First-principles data

Calculations on Sn$_{3}$MnTe$_{4}$ (Pm$\bar{3}$m) with SevenNet-0 (machine-learned potential) (remark: not the ground state) yield a wavenumber of the lowest-lying optical phonon at the Brillouin zone centre (negative if imaginary) of -81.96 cm⁻¹.
With PBE, we obtain for GeSi2O6 (C222) a volume of 15.1 Å^3/atom.
With HSEsol, we obtain for ordered Ga$_{0.75}$Al$_{0.25}$As (R3m) a calculated band gap of 1.50 eV. When Ga0.75Al0.25As (alloy, F-43m) is measured, the band gap is 1.81 eV (film, 300 K, direct, reflectivity).
With MACE-MPA-0 (machine-learned potential), we obtain for rock-salt CsBr ((001) biaxial strain, ε = -3%) (remark: without LO-TO splitting) a top zone-centre optical mode of 91 cm⁻¹. Experimentally, unstrained CsBr (Pm-3m) has a highest zone-centre phonon of 76.39 cm⁻¹ (measured phonon dispersion).
Calculations on marcasite-type RuP$_{2}$ with PBEsol yield a m$_{e}$* of 0.67 m₀.
Calculations on GaSrLi$_{3}$Te$_{4}$ (P$\bar{4}$3m) with GW (G0W0@PBE) yield a calculated band gap of 2.05 eV.
Calculations on NiPdPt$_{2}$Co$_{2}$ (C2/m) ((001) biaxial strain, ε = -1%) with PBE yield a net spin moment of 0.93 μB/atom.
With rigid-ion Morse (force field), we obtain for ZrGeO4 (P21/m) (remark: doubtful: it relaxed to a cell whose proportions differ from the given one's by over 8%; without LO-TO splitting) a top zone-centre optical mode of 981 cm⁻¹. Experiment gives ZrGeO4 (I41/a) a highest zone-centre phonon of 802 cm⁻¹ (powder, Raman spectroscopy).
With PET-OMat-S (machine-learned potential), we obtain for MoMnO4 (Cmmm) (remark: doubtful: it relaxed to a cell whose proportions differ from the given one's by over 8%) a wavenumber of the lowest-lying optical phonon at the Brillouin zone centre (negative if imaginary) of 51.18 cm⁻¹.
With r2SCAN+rVV10, we obtain for α-GeTe (R3m) a ΔH$_{f}$ of -0.04 eV/atom. In experiments on GeTe (R3m), the formation enthalpy is -49.6 kJ/mol (at 298 K).
Calculations on rammelsbergite (NiAs$_{2}$) (Pnnm) ((001) biaxial strain, ε = -1.6%) with PBEsol yield a volume of 15.7 Å^3/atom. Experimentally, unstrained NiAs2 (Pnnm) has a volume of 16.29 Å³/atom (diffraction).
Calculations on Ta$_{3}$CrV$_{2}$C$_{6}$ (C2/m) ((100) biaxial strain, ε = +1.6%) with PBEsol yield an electronic density of states near the Fermi level (within about 0.4 eV) of 0.475 states/eV per atom, a spin polarization near E$_{F}$ of 10.53 %, a maximum spin magnetic moment on a single atom of 1.545 μ_B, a strain energy of 10.21 meV/atom and a half-trace of the in-plane stress tensor (compression negative) of 10.13 GPa.
With rVV10, we obtain for Mo4S2Se3Te3 (P3m1) a ΔH$_{f}$ of -0.49 eV/atom.
With PBE, we obtain for MnSe (I$\bar{4}$m2) (+2% biaxial (110) strain at constant perpendicular cell length) a maximum spin magnetic moment on a single atom of 4.066 μ_B, a strain energy of 5.552 meV/atom and a half-trace of the in-plane stress tensor (compression negative) of 1.891 GPa.
With Stillinger-Weber (force field), we obtain for HgCd$_{2}$S$_{2}$Se (P3m1) (+1.6% biaxial (0001) strain at constant perpendicular cell length) (remark: without LO-TO splitting) a top zone-centre optical mode of 359 cm⁻¹.
Calculations on GaInS$_{3}$ (R3c) ((0001) biaxial strain, ε = +3%) with r2SCAN yield a calculated band gap of 0.51 eV. As measured, unstrained GaInS3 (P61) has a band gap of 2.73 eV (imaging spectroscopic ellipsometry).
With MS2, we obtain for Al$_{2}$WTi (Pmmm) an electronic density of states near the Fermi level (within about 0.2 eV) of 0.490 states/eV per atom and an avg. Fermi velocity v$_{F}$ of 4.283 10⁵ m/s.
With PBE, we obtain for B2 AlFe (+2% biaxial (110) strain at constant perpendicular cell length) an electronic density of states near the Fermi level (within about 0.2 eV) of 1.127 states/eV per atom, an avg. Fermi velocity v$_{F}$ of 3.017 10⁵ m/s, a spin polarization near E$_{F}$ of -75.71 % and a maximum spin magnetic moment on a single atom of 0.754 μ_B. When unstrained AlFe (Pm-3m) is measured, the ordered moment is 0 μB (for Fe).
Calculations on tetragonal GeO$_{2}$ with LDA yield a volume of 9.2 Å^3/atom. Experimentally, it has a volume of 9.22 Å³/atom (diffraction).
Calculations on ordered Ga$_{0.8}$Al$_{0.2}$As$_{0.8}$Sb$_{0.2}$ (Imm2) (-2.4% [001] uniaxial strain) with PBE yield an a-axis length of 4.167 angstrom, a unit cell dimension b of 4.168 angstrom, a c-axis length of 28.39 angstrom, a mass per unit volume of 4.900 g/cc, a ⟨d$_{NN}$⟩ of 2.508 angstrom and a shortest Sb–neighbor distance in the first coordination shell of 2.621 angstrom.
Calculations on InNi$_{21}$CoSi$_{6}$ (F$\bar{4}$3m) with PBE yield a maximum spin magnetic moment on a single atom of 2.040 μ_B.
With PBE, we obtain for Hf3ZrO8 (P-4m2) (-2% biaxial strain in the (001) plane) a volume of 11.0 Å^3/atom.
Calculations on ordered AlP$_{0.25}$As$_{0.75}$ (Pmm2) with GFN1-xTB (tight binding) yield a Voigt–Reuss–Hill shear modulus of 30.53 GPa, a polycrystalline Young's modulus (Hill) of 79.71 GPa, a polycrystalline Poisson's ratio ν (Hill average) of 0.305, an empirically estimated Vickers hardness of 4.610 GPa, a v$_{L}$ (polycrystal) of 5.578 km/s and a polycrystalline transverse sound velocity of 2.952 km/s.
With PBEsol, we obtain for RuTaO$_{4}$ (P2$_{1}$/c) (+2.4% [001] uniaxial strain) a volume of 10.1 Å^3/atom.
Calculations on NiPdGeSi (P2$_{1}$/m) with PET-OMat-S (machine-learned potential) yield a wavenumber of the lowest-lying optical phonon at the Brillouin zone centre (negative if imaginary) of 94.98 cm⁻¹.
Calculations on TiW2NbC4 (Pmm2) (at 5 GPa) with LAK yield an electronic density of states near the Fermi level (within about 0.2 eV) of 0.507 states/eV per atom.
Calculations on Ni$_{2}$LaSi (R$\bar{3}$m) with PW91 yield a ΔH$_{f}$ of -0.67 eV/atom.
Calculations on ZrTiS4 (P-3m1) (+3.6% shear strain between [0001] and [1-100]) with optB88-vdW yield a calculated E$_{g}$^dir of 0.358 eV.
Calculations on SnGe$_{2}$O$_{6}$ (C2) with rigid-ion Morse (force field) yield a Voigt–Reuss–Hill shear modulus of 13.48 GPa, a polycrystalline Young's modulus (Hill) of 27.29 GPa, a polycrystalline Poisson's ratio ν (Hill average) of 0.012, a v$_{L}$ (polycrystal) of 2.732 km/s, a polycrystalline transverse sound velocity of 1.920 km/s and a θ$_{D}$^el of 236.0 K.
Calculations on CaMgFeH6 (F-43m) with PBE (remark: doubtful) yield an orientationally averaged effective hole mass (harmonic average) of 7.468 m₀.
With PBE, we obtain for ordered Ga$_{0.25}$Sc$_{0.75}$N (P$\bar{4}$3m) (lattice fixed to that of GaY$_{3}$N$_{4}$) a ⟨d$_{NN}$⟩ of 2.198 angstrom and a Sc-site bond length averaged over the 4 nearest neighbours of 2.219 angstrom.
With WC, we obtain for CrNbN (P4/nmm) an electronic density of states near the Fermi level (within about 0.2 eV) of 0.386 states/eV per atom.